Calculated properties

Q: What does GGA-PBEsol give for BaAg2GeS4 (space group I-42m) ((001) biaxial strain, ε = +1%)?
A: The unit-cell edge length a is 6.801 angstrom, the lattice parameter c is 7.961 angstrom, the mass density is 4.997 g/cc, the average nearest-neighbor distance is 2.443 angstrom, the distance from silver to the closest atom in its first coordination shell is 2.573 angstrom and the longest Ag–X distance (X = first-shell neighbor) is 2.573 angstrom.
When unstrained BaAg2GeS4 (tetragonal, I-42m) is measured, the density is 4.898 g/cm³ (calculated from X-ray cell). When unstrained BaAg2GeS4 (I-42m) is measured, a = 6.82, c = 8.021 Å (single crystal, single-crystal X-ray diffraction).

Q: What does rVV10 give for tungsten(VI) oxide (space group Pm-3m) ((110) biaxial strain, ε = +0.75%) (remark: without LO-TO splitting)?
A: The highest phonon wavenumber at q = 0 (without LO–TO splitting) is 576 cm-1.

Task: estimate the DFT-LDA result for cubic sodium tantalum oxide ((001) biaxial strain, ε = +1%).
Answer: mass density 6.803 g/cc, average nearest-neighbor distance 2.132 angstrom, distance from sodium to the closest atom in its first coordination shell 2.785 angstrom, longest Na–X distance (X = first-shell neighbor) 2.803 angstrom and strain perpendicular to the (001) plane -0.295 %
In experiments on unstrained NaTaO3 (perovskite type, Pnma), the density is 7.119 g/cm³ (X-ray cell volume).

Q: What does GGA-PBEsol give for Pb2TiZrO6 (space group Amm2)?
A: The cell volume per atom is 13 A^3/atom.

Task: estimate the GGA-PBEsol result for TlAlBi2 (space group P4/mmm).
Answer: ΔHf 0.2 eV/atom

Task: estimate the GGA-PBEsol result for iron(III) tantalate (space group F222) (-1.6% [100] uniaxial strain).
Answer: highest spin moment of any atom 3.678 Bohr magnetons, strain energy Es 2.719 meV atom⁻¹ and uniaxial stress σ (positive in tension) -4.293 GPa
Experiment gives unstrained FeTaO4 (P42/mnm) an ordered moment of 2.96 μB (for Fe, 77 K).

Q: What does DFT-LDA give for CsGaS2-mC16 ((001) biaxial strain, ε = +1.2%)?
A: The calculated energy band gap is 2.7 eV.

Task: estimate the rev-vdW-DF2 result for HO (space group P41212).
Answer: C13 9.57 GPa, C33 29.60 GPa, C44 12.77 GPa and VRH Poisson's ratio 0.205

Task: estimate the GGA-PBEsol result for Cu6SeS5 (space group Cm) (-2.4% biaxial strain in the (010) plane, other dimensions held) (remark: doubtful).
Answer: half-trace of the in-plane stress tensor (compression negative) -5.529 GPa

Task: estimate the GGA-PBEsol result for Sr2OsH6 (space group Fm-3m).
Answer: static dielectric constant 10

Task: estimate the MACE-MPA-0 (machine-learned potential) result for ZrHfN2 (space group P4/mmm) (keeping the ZrTiN2 lattice).
Answer: frequency of the lowest Γ-point optical mode (negative values denote imaginary frequencies) 150.8 cm-1

Task: estimate the RPBE result for Ba2LaNbO6 (space group C2/m) ((001) biaxial strain, ε = +1%).
Answer: me* 0.77 m_0